When orthorhombic Ca4Si3O11H2 (Ama2) is calculated with DFT-r2SCAN (remark: without LO-TO splitting), the top zone-centre optical mode is 3767 cm^-1. We ran r2SCAN+rVV10 on monoclinic NaC2O2 (P21/c) (remark: without LO-TO splitting) and found that its top zone-centre optical mode is 1828 cm^-1. We ran DFT-r2SCAN on rhombohedral indium gallium zinc oxide (R3m) (remark: without LO-TO splitting) and found that its top zone-centre optical mode is 648 cm^-1. When La3InO6 (Cmc21) is calculated with DFT-r2SCAN (remark: without LO-TO splitting), the top zone-centre optical mode is 583 cm^-1. We ran DFT-r2SCAN on orthorhombic lithium antimonate (Pnna) (remark: without LO-TO splitting) and found that its top zone-centre optical mode is 782 cm^-1. When tetragonal AuCu3B4Se8 (P-4) is calculated with r2SCAN+rVV10 (remark: without LO-TO splitting), the top zone-centre optical mode is 623 cm^-1. When tetragonal lithium fluoride (P42/mnm) is calculated with DFT-r2SCAN (remark: without LO-TO splitting), the top zone-centre optical mode is 618 cm^-1. As measured, LiF (Fm-3m) has a highest zone-centre phonon of 305.2 cm⁻¹. We ran DFT-HSE06 on LiHg2TaF8 (C2/c) (remark: without LO-TO splitting) and found that its top zone-centre optical mode is 696 cm^-1. When cubic rubidium calcium bromide is calculated with r2SCAN+rVV10 (remark: without LO-TO splitting), the top zone-centre optical mode is 227 cm^-1. When half-Heusler MgLiAs is calculated with r2SCAN+rVV10 (remark: without LO-TO splitting), the top zone-centre optical mode is 331 cm^-1. When orthorhombic cesium strontium iodide (Cmcm) is calculated with r2SCAN+rVV10 (remark: without LO-TO splitting), the top zone-centre optical mode is 137 cm^-1. We ran r2SCAN+rVV10 on orthorhombic ZnLaCsTe3 (Cmcm) (remark: without LO-TO splitting) and found that its top zone-centre optical mode is 185 cm^-1. When trigonal Zn2CsCl5 (P31m) is calculated with r2SCAN+rVV10 (remark: without LO-TO splitting), the top zone-centre optical mode is 349 cm^-1. When trigonal GeAsTe2I (P3m1) is calculated with r2SCAN+rVV10 (remark: without LO-TO splitting), the top zone-centre optical mode is 199 cm^-1. When cubic LuTlRb2F6 (Fm-3m) is calculated with DFT-r2SCAN (remark: without LO-TO splitting), the top zone-centre optical mode is 516 cm^-1. We ran DFT-r2SCAN on Na3Y(BO3)2 (P21/c) (remark: without LO-TO splitting) and found that its top zone-centre optical mode is 1387 cm^-1. We ran r2SCAN+rVV10 on monoclinic BiLiCl4 (P2/c) (remark: without LO-TO splitting) and found that its top zone-centre optical mode is 281 cm^-1. When NaSCN (R3m) is calculated with DFT-HSE06 (remark: without LO-TO splitting), the top zone-centre optical mode is 2137 cm^-1. When layered perovskite Ti3La2Na2O10 is calculated with DFT-r2SCAN (remark: without LO-TO splitting), the top zone-centre optical mode is 914 cm^-1. In experiments on it, the highest zone-centre phonon is 902 cm⁻¹ (powder, Raman spectroscopy). When monoclinic SrAu2S4O16 (C2/c) is calculated with r2SCAN+rVV10 (remark: without LO-TO splitting), the top zone-centre optical mode is 1374 cm^-1. We ran DFT-r2SCAN on rhombohedral CdPbF6 (R-3) (remark: without LO-TO splitting) and found that its top zone-centre optical mode is 537 cm^-1. When Li2CN2 (I4/mmm) is calculated with DFT-r2SCAN (remark: without LO-TO splitting), the top zone-centre optical mode is 2115 cm^-1. When orthorhombic perovskite strontium zirconate (Pnma) is calculated with DFT-r2SCAN (remark: without LO-TO splitting), the top zone-centre optical mode is 787 cm^-1. We ran DFT-r2SCAN on hexagonal lanthanum sulfide bromide (P-62m) (remark: without LO-TO splitting) and found that its top zone-centre optical mode is 285 cm^-1.